Computed values

Ru2GeSi in P4/mmm, no. 123
functional: PBE
volume: 13.3 Å^3/atom

Mg2CdZn3O6 in Cm, no. 8, biaxially strained by +1% in the (001) plane
functional: MACE-MPA-0 (machine-learned potential)
volume: 13.1 Å^3/atom

WNb2 in P-3m1, no. 164, biaxially strained by +0.5% in the (0001) plane
functional: PET-OMAD-S (machine-learned potential)
volume: 16.9 Å^3/atom

Ca3Ag3AsP2 in P-62m, P-62m order with 67% unlike pairs
functional: PBEsol
volume: 19.6 Å^3/atom

Sn2S3Se in P3m1, +1% biaxial strain in the (0001) plane
functional: PBE+D3(BJ)
volume: 23.6 Å^3/atom

HfZr2Nb2N5 in Cm, no. 8, +1.5% [010] uniaxial strain
functional: PBEsol
volume: 11.3 Å^3/atom

PtNiSi2 in P4mm, no. 99
functional: rev-vdW-DF2
volume: 13.4 Å^3/atom

tetragonal SrTiO3 in I4/mcm
functional: rigid-ion Morse (force field)
remark: doubtful
volume: 12.1 Å^3/atom
experimental value: volume 11.84 Å³/atom (diffraction)

PbSiGe2 in R3m, no. 160, biaxially strained by -1% in the (11-20) plane
functional: PBE
volume: 26.9 Å^3/atom

Cd4SeTe3 in Pmm2, no. 25
functional: Stillinger-Weber (force field)
volume: 32.3 Å^3/atom

CuO in Fm-3m, no. 225, at p = 4 GPa
functional: PET-MAD-S 1.6 (machine-learned potential)
volume: 9.0 Å^3/atom
experimental value: CuO (C2/c) at ambient pressure: volume 10.13 Å³/atom (diffraction)

Mo2CoNiSi2 in R-3m
functional: PBEsol
volume: 14.2 Å^3/atom